TlLi₂PO₄ [I-42m, #121], ε_[100] = -0.5%, uniaxial by DFT (PBEsol) → calculated bandgap 3.31 eV
ScBa2TaO6 [Amm2], on the lattice of ScPb2TaO6 by sX-LDA → calculated E_g (direct) 2.689 eV; vs measured: unstrained ScBa2TaO6 (Fm-3m): band gap 4.66 eV (powder, diffuse reflectance)
CdSnS2 [P63mc] by r2SCAN+rVV10 → cell volume per atom 26.0 Å^3/atom
Zr2Ga [I4/mcm] by TM → near-Fermi-level density of states (DOS, window half-width ≈ 0.2 eV) 0.993 states/eV per atom
Mg₂Pb₂S₃Se [R-3m, #166] by DFT (r2SCAN) → D_calc 5.844 g/cm3, mean nearest-neighbour distance 2.791 Å, cell length a 3.955 Å, cell parameter along the c axis 40.16 Å, mean distance d_avg of the 6 nearest atoms from the Mg site 2.689 Å
antiperovskite InLa₃N by hybrid DFT (HSE06) → near-Fermi-level density of states (DOS, window half-width ≈ 0.4 eV) 0.378 states/eV per atom, highest zone-center phonon frequency of the computed cell 337.6 1/cm
β-molybdenum digermanide, ε_[001] = -1.6%, uniaxial by DFT (PBEsol) → wavenumber of the lowest-lying optical phonon at the Brillouin zone centre (negative if imaginary) 194.1 1/cm
Nb7Pt [P4/mmm] by GFN1-xTB (tight binding) (remark: without LO-TO splitting) → highest phonon wavenumber at q = 0 (without LO–TO splitting) 179 1/cm
RhNaKRbH₆ [P3m1, #156] by DFT (PBEsol) → polycrystalline transverse sound velocity 1.903 km/s, elastic Debye temperature θ_D 244.3 K
HgZn₂Se₃ [I2₁2₁2₁, #24] by DFT (r2SCAN) → cell volume per atom 22.4 Å^3/atom
Hf₃BN₂ [Immm, #71], under biaxial strain of -2.25% in the (001) plane by DFT (PBEsol) → near-Fermi-level density of states (DOS, window half-width ≈ 0.2 eV) 0.256 states/eV per atom, E_strained − E_unstrained 21.26 meV/atom, mean biaxial stress (tension positive) -12.84 GPa
Re₃Si₄ [I4/mmm, #139], under 4 GPa by DFT (PBEsol) → wavenumber of the lowest-lying optical phonon at the Brillouin zone centre (negative if imaginary) 74.07 1/cm
AgNaS [F-43m, #216] by DFT (PBEsol) → enthalpy of formation -0.54 eV/atom
AsSeCl [P3m1, #156], under 1 GPa by HSE06+D3 → cell length a 3.673 Å, cell parameter along the c axis 5.968 Å, D_calc 4.509 g/cm3, mean nearest-neighbour distance 2.603 Å, smallest first-neighbour distance of selenium 2.561 Å, longest Se–neighbour distance in the first coordination sphere 2.561 Å
GaMg₂PN₄ [Pmn2₁, #31], +1.6% biaxial (001) strain at constant perpendicular cell length by AK13 → relative permittivity ε_r (electronic contribution, averaged over directions) 4.140, orientationally averaged refractive index in the long-wavelength limit 2.035
Ba3SrZn4O8 [Pm] by DFT (PBEsol) → enthalpy of formation -2.11 eV/atom
NiPdSi₂ [Cm, #8] by optB88-vdW → near-Fermi-level density of states (DOS, window half-width ≈ 0.2 eV) 0.441 states/eV per atom, ⟨v_F⟩ 5.646 10⁵ m/s
HgMg₂O₃ [I4/mmm, #139] by TASK → calculated bandgap 0.00 eV
Sc₂Ca₂O₅ [P4/mmm, #123] by BLYP → hole effective mass m_h* harmonically averaged over directions 1.217 m_0
alpha-Cr₂Zr by PBEsol+DMFT → largest lasting magnetic moment of any d shell in the paramagnetic regime 0.207 μB, highest instantaneous on-site magnetic moment of the d electrons 2.086 μB, effective mass enhancement 1.255
Ag₂YLiP₂ [P-3m1, #164] by DFT (r2SCAN) → enthalpy of formation -0.75 eV/atom
TaIrNi [P63/mmc] by hybrid DFT (HSE06) (remark: without LO-TO splitting) → highest phonon wavenumber at q = 0 (without LO–TO splitting) 242 1/cm
K2SnHfTe4 [P2/m] by DFT-LDA → calculated bandgap 0.00 eV
Cu₂ZnSiSe₄ (copper zinc silicon selenide) [I-42m, #121] by DFT (r2SCAN) → cell volume per atom 21.1 Å^3/atom